First-principles data

CaAuAs in P-6m2, +1.2% uniaxial strain along [1-100]
functional: PBEsol+D3(BJ)
V/N: 21 Å3/atom

KIrSe2 in P-3m1
functional: GAM
V/N: 24 Å3/atom

Ga2Al4P3As3 in Pm, -0.5% biaxial strain in the (001) plane
functional: DFT-r2SCAN
V/N: 21 Å3/atom

Hf4AlC3 in P63/mmc, +0.5% biaxial strain in the (11-20) plane
functional: DFT-r2SCAN
V/N: 15 Å3/atom

La4AgS7 in C2/m, +2.4% biaxial strain in the (010) plane
functional: DFT-PBEsol
V/N: 25 Å3/atom

AlB2-type VB2 in P6/mmm, -1.6% biaxial strain in the (0001) plane
functional: LAK
V/N: 8 Å3/atom
observed: unstrained VB2 (P6/mmm): volume 7.93 Å³/atom (295 K, diffraction)

Ag2In5 in C2/m
functional: DFT-PBEsol
V/N: 22 Å3/atom

Fe3B in Pnma, +1% uniaxial strain along [001]
functional: DFT-HSE06
remark: doubtful
V/N: 10 Å3/atom